## BaBeGeO₄ (space group Cm, no. 8)
CAM-B3LYP results
calculated minimum direct band gap: 8.966 eV

## β-Sn (space group I41/amd), -3.6% uniaxial strain along [100]
HSE12s results
calculated VBM–CBM gap: 0.0 eV
measured: unstrained Sn (I41/amd): band gap = 0 eV (a metal, no gap)

## In₅NP₄ (space group R3m, no. 160)
SevenNet-0 (machine-learned potential) results
Voigt–Reuss–Hill shear modulus: 24.95 GPa
VRH-averaged elastic modulus E: 65.98 GPa
elastic stiffness constant C11: 99.85 GPa
elastic stiffness constant C12: 48.60 GPa
elastic stiffness constant C13: 39.13 GPa
elastic stiffness constant C33: 104.3 GPa

## Ag₂CaPbCl₆ (space group R3, no. 146)
HSE06+BSE results
E_B of the lowest-lying direct exciton: 0.744 eV
refractive index at 589 nm including excitonic effects: 2.071

## Ir₂PdGa (space group P4/mmm, no. 123), on the lattice of Ir2NiGa
HSE06 results
DOS within ~0.2 eV of E_F: 0.447 states/eV per atom
mean Fermi velocity ⟨v_F⟩: 4.963 10⁵ m/s

## ReMo2S4SeTe (space group Cm)
r2SCAN+D3(BJ) results
DOS within ~0.4 eV of E_F: 0.542 states/eV per atom
mixing energy relative to Mo₃S₄SeTe and Re₃S₄SeTe in the Cm structure: 27.59 meV atom⁻¹

## Cr₆Al₂GaC₃ (space group C2/m, no. 12)
MS-PBEl results
DOS within ~0.4 eV of E_F: 0.664 states/eV per atom
spin polarization near the Fermi level: -14.42 %
largest on-site spin moment: 1.850 Bohr magnetons

## Cs₂TlCl₃ (space group Immm, no. 71)
r²SCAN results
remark: without LO-TO splitting
maximum zone-center phonon frequency (no LO-TO splitting): 129 1/cm

## ScTiSi (space group P4/nmm, no. 129)
WC results
DOS within ~0.2 eV of E_F: 0.861 states/eV per atom

## KTaAs₂ (space group I4̄2d, no. 122), +0.8% biaxial strain in the (001) plane
r²SCAN results
lowest zone-centre optic mode frequency (negative when imaginary): 24.87 1/cm

## CsKZn₂P₂ (space group P3̄m1, no. 164)
HSE06 results
calculated minimum direct band gap: 1.504 eV

## Ta3W2Nb (space group P4/mmm)
PBEsol results
V/N: 17 Å³ per atom